Simulation summary

We ran r²SCAN on Sc6Al2O (scandium aluminum oxide) [Fm-3m, no. 225] and found that its volume is 19.1 Å³/atom. We ran SCAN+rVV10 on 1T-silicon ditelluride and found that its volume is 28.0 Å³/atom. We ran PET-OMat-S (machine-learned potential) on TaCo4Al5 [P4/mmm] and found that its volume is 12.6 Å³/atom. We ran r²SCAN on Mg4SnTe4Se [Cm] and found that its volume is 33.9 Å³/atom. As measured, Al2O3 (R-3c) has a volume of 8.47 Å³/atom (diffraction). We ran r²SCAN on Al2O3 (aluminium oxide) [C2/c, no. 15] and found that its volume is 11.6 Å³/atom. When Ir12Ni3Ru intermetallic [Immm, no. 71] is calculated with r²SCAN, the volume is 13.6 Å³/atom. When La4PtAu3Ge8 (lanthanum platinum gold germanide) [Cm, no. 8] is calculated with GGA-PBEsol, the volume is 21.3 Å³/atom. We ran r²SCAN on Ag4LiNaK2I8 [P222, no. 16] and found that its volume is 37.2 Å³/atom. When HfFe6Sn6 intermetallic [P6/mmm, no. 191] is calculated with r²SCAN (remark: not the ground state), the volume is 17.1 Å³/atom. When half-Heusler PtLuSb is calculated with GGA-PBEsol, the volume is 22.4 Å³/atom. We ran r²SCAN on Mg4Ru2IrAu intermetallic [C2/m, no. 12] and found that its volume is 15.3 Å³/atom. We ran r²SCAN on Ga2AlAs3 (gallium aluminum arsenide) [P31m, no. 157] and found that its volume is 22.8 Å³/atom. When K2Fr4I3Cl3 [P-3m1, no. 164] is calculated with r²SCAN, the volume is 47.4 Å³/atom. We ran GGA-PBEsol on TiSiGe [Fdd2, no. 43] and found that its volume is 14.7 Å³/atom. We ran GGA-PBEsol on Sc5IrPt4 intermetallic [P4/mmm, no. 123] and found that its volume is 17.1 Å³/atom. When MnAgCuSiS4 [I-4, no. 82] is calculated with r²SCAN, the volume is 19.8 Å³/atom. When Hg2Al5In3Sb8Te2 [Pm] is calculated with r²SCAN, the volume is 32.2 Å³/atom. We ran GGA-PBEsol on FeRuPd2Ni4B4 [Amm2] and found that its volume is 9.7 Å³/atom. We ran GGA-PBEsol on Ga4InNAs4 [R3m, no. 160] and found that its volume is 21.1 Å³/atom. When AuAgBiSe3 [P21/m] is calculated with PET-OMAD-S (machine-learned potential), the volume is 23.4 Å³/atom. When Ru2Ca2BC [P4mm, no. 99] is calculated with HISS, the volume is 20.5 Å³/atom. We ran PET-MAD-S 1.6+D3(BJ) (machine-learned potential) on TlHg2CsTe3Se [P1, no. 1] and found that its volume is 38.9 Å³/atom. We ran HSE on MnFeCo4Ni4 intermetallic [Pmm2, no. 25] (remark: doubtful: it relaxed to a cell whose proportions differ from the given one's by over 8%) and found that its volume is 12.0 Å³/atom. When Sr4Ag intermetallic [Fmmm, no. 69] is calculated with WC, the volume is 39.4 Å³/atom.